Calculated properties

Compound; Symmetry; Case; Functional; Result; measured
Cu5FBr4; I4/mmm; -; r2SCAN meta-GGA; "lattice constant a 8.725 Å; theoretical density 5.774 g/cm^3; average nearest-neighbor distance 2.381 Å"; -
Ba₂O₆PbZr; P4/mmm; uniaxially strained by -1% along [001]; DFT (PBEsol); computed minimum direct band gap 1.027 eV; -
Si3Ge5; P-43m; +1% biaxial strain in the (001) plane; CHGNet 0.3.0 (machine-learned potential); "strain energy 0.259 meV/atom; average in-plane stress (σxx + σyy)/2 (tensile > 0) 0.227 GPa"; -
MoS₄W; P6̄m2; at p = 0.5 GPa; GFN1-xTB (tight binding); computed bandgap 0.97 eV; MoS4W (alloy, P63/mmc) at ambient pressure: band gap 1.4 eV (photoluminescence at ambient conditions)
N₁₁Si₆Y₃; P4bm; at p = 6 GPa; HSE06@PBE; computed bandgap 4.43 eV; -
SiGe; P3m1; +1.5% biaxial strain in the (0001) plane; GFN1-xTB (tight binding); "strain energy 4.825 meV/atom; average in-plane stress (σxx + σyy)/2 (tensile > 0) 2.187 GPa"; -
Hf₂O₈TiZr; Cmmm; -; HSEsol; computed bandgap 4.11 eV; -
S; P3₂21; -; DFT (PBE); "theoretical density 1.565 g/cm^3; average nearest-neighbor distance 2.071 Å; lattice parameter c 4.406 Å; S-site bond length averaged over the 2 nearest neighbours 2.071 Å"; S (Fddd): density 2.1 g/cm³ (293 K)